Q: What does hybrid DFT (HSE06) give for Mn2O2(BO3) [Cmcm]?
A: The computed band gap is 0.00 eV.

Task: estimate the r2SCAN+rVV10 result for SnGaAgO<sub>2</sub> [No. 147].
Answer: computed band gap 0.00 eV

Task: estimate the DD-RSH-CAM result for AlBO<sub>3</sub> [No. 15].
Answer: computed band gap 10.61 eV

Task: estimate the DFT (r2SCAN) result for YIn2N3 [Pmn21].
Answer: computed band gap 0.00 eV

Q: What does r2SCAN+U+rVV10 give for Al2WMoO4Cl8 [C2/m]?
A: The computed band gap is 2.85 eV.

Task: estimate the hybrid DFT (HSE06) result for Li<sub>3</sub>CsGe<sub>4</sub> [No. 215].
Answer: computed band gap 2.03 eV

Task: estimate the r2SCAN+U result for Rb₃LiMn₂ScF₁₁ [Fmmm, orthorhombic].
Answer: computed band gap 3.50 eV

Q: What does hybrid DFT (HSE06) give for ZnMgSi<sub>2</sub>As<sub>4</sub> [No. 82]?
A: The computed band gap is 1.82 eV.

Task: estimate the r2SCAN+rVV10 result for NiSi<sub>2</sub>S<sub>5</sub> [No. 63] (NM calculation).
Answer: computed band gap 1.40 eV

Task: estimate the DFT (r2SCAN) result for PbGaNi<sub>2</sub>Fe<sub>2</sub>Y<sub>12</sub> [No. 71].
Answer: computed band gap 0.00 eV

Task: estimate the GW (G0W0@HSE06) result for BiTlKF<sub>6</sub> [No. 65].
Answer: computed band gap 5.23 eV

Q: What does hybrid DFT (HSE06) give for Ir<sub>2</sub>AsP<sub>3</sub> [No. 4]?
A: The computed band gap is 1.26 eV.

Q: What does r2SCAN+rVV10 give for Zn<sub>3</sub>Sb<sub>2</sub>P<sub>4</sub> [No. 24]?
A: The computed band gap is 0.42 eV.

Q: What does r2SCAN+rVV10 give for SnBi<sub>2</sub>Te<sub>5</sub> [No. 1] (remark: without spin-orbit coupling)?
A: The computed band gap is 0.71 eV.

Task: estimate the r2SCAN+U result for Cu<sub>3</sub>Li<sub>2</sub>O<sub>4</sub> [No. 12].
Answer: computed band gap 1.19 eV

Q: What does DFT (r2SCAN) give for AlFeLiTe<sub>4</sub> [No. 7]?
A: The computed band gap is 0.00 eV.

Q: What does DFT (r2SCAN) give for Ti6Fe4GeC6As [Pmm2]?
A: The computed band gap is 0.00 eV.

Q: What does hybrid DFT (HSE06) give for RhF<sub>2</sub> [No. 14]?
A: The computed band gap is 2.65 eV.

Q: What does DFT (r2SCAN) give for AlAu<sub>6</sub>Si [No. 225]?
A: The computed band gap is 0.00 eV.

Task: estimate the DFT (r2SCAN) result for In<sub>2</sub>Ca<sub>5</sub>P<sub>6</sub> [No. 55].
Answer: computed band gap 0.79 eV

Task: estimate the DFT (r2SCAN) result for Mn3Si [P63/mmc].
Answer: computed band gap 0.00 eV
Measurements on Mn3Si (Fm-3m) find a band gap of 0 eV (a metal, no gap).

Task: estimate the DFT (r2SCAN) result for CeCoB4 [P4/mmm].
Answer: computed band gap 0.00 eV

Task: estimate the r2SCAN+U result for FeVO3 [P21/c].
Answer: computed band gap 0.55 eV

Q: What does hybrid DFT (HSE06) give for Ni<sub>2</sub>MgH<sub>3</sub> [No. 64]?
A: The computed band gap is 0.00 eV.